DFT results

| crystal | space group | system | theory | mean atomic volume [Å³ per atom] | experiment |
|---|---|---|---|---|---|
| TaLi₃O₄ | Pmn2₁, #31 | +1% uniaxial strain along [001] | DFT (PBEsol) | 11.2 | unstrained TaLi3O4 (C2/c): volume = 9.39 Å³/atom (diffraction) |
| CuAu-ordered Ga₂PAs | - | - | DFT (PBE) | 22.4 | - |